Calculated properties

crystal; space group; system; functional; remark; result; expt.
Y2Sc2AlN5; R3m; +2% uniaxial strain along [1-100], other dimensions held; PET-OMAD-S+D3(BJ) (machine-learned potential); -; lowest optical phonon frequency at Γ (imaginary shown as negative) 104.0 cm^-1; -
Ca3V2O8; C2/m; -; DFT (PBEsol); -; "lowest optical phonon frequency at Γ (imaginary shown as negative) -51.98 cm^-1; relative permittivity ε_r (electronic contribution, averaged over directions) 3.997; directionally averaged long-wavelength refractive index 1.999"; Ca3V2O8 (R3c): refractive index 1.89 (single crystal)
vanadium cobalt selenide (VCo₃Se₄); P-43m; -; HSE06 hybrid DFT; -; lowest optical phonon frequency at Γ (imaginary shown as negative) -83.70 cm^-1; -
aluminium oxide (Al₂O₃); R3m; -; DFT (PBEsol); -; "lowest optical phonon frequency at Γ (imaginary shown as negative) 224.3 cm^-1; mean κ_lat (T = 300 K) 17.76 W/m-K; κ_L perpendicular to c at 300 K 17.64 W/m-K; c-axis κ_lat at 300 K 18.01 W/m-K; orientation-averaged phonon thermal conductivity at 300 K for isotopically pure material 17.77 W/m-K"; "Al2O3 (R-3c): thermal conductivity 35.6 W/(m K) (in the basal plane, 295 K, laser flash); Al2O3 (corundum (sapphire), R-3c): thermal conductivity 36 W/(m K) (298 K); Al2O3 (α (sapphire), R-3c): thermal conductivity 35 W/(m K) (single crystal, along c)"
ordered Ti₀.₅Zr₁.₅Ga; Fmm2; -; DFT (PBEsol); -; "lowest optical phonon frequency at Γ (imaginary shown as negative) 81.05 cm^-1; λ_ep 0.424; 300 K electron mean free path 3.270 nm"; -
europium platinum silver germanide (EuPtAgGe₂); I-4m2; -; HSE06 hybrid DFT; not the ground state; lowest optical phonon frequency at Γ (imaginary shown as negative) 41.08 cm^-1; -
Y2ScInN4; P4/mmm; -1.5% biaxial strain in the (001) plane; DFT (PBEsol); -; lowest optical phonon frequency at Γ (imaginary shown as negative) -219.3 cm^-1; -
calcium pyrovanadate (Ca₂V₂O₇); P-1; -1% (001) biaxial strain; r2SCAN meta-GGA; -; "lowest optical phonon frequency at Γ (imaginary shown as negative) 61.12 cm^-1; relative permittivity ε_r (electronic contribution, averaged over directions) 3.802; directionally averaged long-wavelength refractive index 1.950"; -
MgAgAl₄ intermetallic; C2/m; +2.4% biaxial strain in (001), no Poisson relaxation; HSE06 hybrid DFT; -; lowest optical phonon frequency at Γ (imaginary shown as negative) 62.74 cm^-1; -
B6Ge; R-3m; -; HISS; -; lowest optical phonon frequency at Γ (imaginary shown as negative) 167.8 cm^-1; -
Al₂In₃P₄N; R3m; -; GFN1-xTB (tight binding); -; lowest optical phonon frequency at Γ (imaginary shown as negative) 33.71 cm^-1; -
molybdenum vanadium phosphide (MoVP); P-62m; -; DFT (PBEsol); -; lowest optical phonon frequency at Γ (imaginary shown as negative) -129.3 cm^-1; -
Zr₂Hf₃Ir intermetallic; R-3m; -; HSEsol; -; lowest optical phonon frequency at Γ (imaginary shown as negative) 52.02 cm^-1; -
hafnium titanium molybdenum nitride (Hf₂Ti₃MoN₆); P-3m1; -; PET-MAD-S 1.6 (machine-learned potential); -; lowest optical phonon frequency at Γ (imaginary shown as negative) 31.43 cm^-1; -
gallium bismuth telluride (GaBiTe₂); R-3m; -; DFT (PBEsol); -; "lowest optical phonon frequency at Γ (imaginary shown as negative) 45.83 cm^-1; reflectance at 589 nm 76.71 %; refractive index at a wavelength of 589 nm 3.251; Im(ñ) at 589 nm 6.145; refractive index at a wavelength of 193 nm 1.475; Im(ñ) at 193 nm 2.107"; -
lithium ruthenium fluoride (LiRuF₆); P312; +2% (11-20) biaxial strain; HSE06 hybrid DFT; -; lowest optical phonon frequency at Γ (imaginary shown as negative) 109.7 cm^-1; -